Bi2TeS2 in R3m, (01-18) surface
functional: r²SCAN+rVV10
surface energy: 0.4 J/m2

full-Heusler Fe2TaAl in Fm-3m
functional: RPA on RPBE's orbitals, for r²SCAN's lowest face
surface energy by the RPA: 3.07 J/m²

Ge3Nb8SiTe16 in P-1
functional: r²SCAN+rVV10
shear modulus: 25 GPa
Young's modulus: 62 GPa

Cu5Al in P-62m
functional: r2SCAN meta-GGA
volume: 12 Å³/atom

BaSr8In12Se15 in P31m
functional: r²SCAN+rVV10
shear modulus: 23 GPa
Young's modulus: 57 GPa

Pt4CuAl in P2/m, (001) surface
functional: r2SCAN meta-GGA
work function: 5.1 eV

Ti6Hg2O3 in P-3m1
functional: r2SCAN meta-GGA
volume: 14 Å³/atom

GeSiTe2 in P63mc
functional: HSE06 hybrid DFT
calculated band gap: 0.0 eV

Ba2AlTaO6 in Fm-3m
functional: HSE06 hybrid DFT
calculated band gap: 5.2 eV

ZnInS2Cl in P-4, substitutional Li impurity at the Zn site (Li_Zn)
functional: the study of a defect (r²SCAN, against HSE06's band edges, with one trapped carrier's self-interaction removed)
defect's formation energy in mid-gap, under the growth that favours it: 0.67 eV

magnesium chloride in P-4m2
functional: r²SCAN+rVV10
volume: 26 Å³/atom
observed: MgCl2 (P-3m1): volume = 22.68 Å³/atom (diffraction)

As6S5 in P1
functional: r²SCAN+rVV10
density: 3.59 g/cm³
energy above competing phases: 33 meV/atom
cohesive energy: 3.18 eV/atom

stannite Cu2ZnSiTe4
functional: HSE06 hybrid DFT
magnetic moment: 0.0 μB/atom

bismuth vanadate in I41/acd
functional: r2SCAN meta-GGA
volume: 14 Å³/atom
observed: BiVO4 (Pbcn): volume = 13.46 Å³/atom (diffraction)

Ta2WMo2O14 in Pmn21
functional: r²SCAN+rVV10
magnetic moment: 0.0 μB/atom

LiZr2Ta2C3O2 in P3m1
functional: r2SCAN meta-GGA
volume: 12 Å³/atom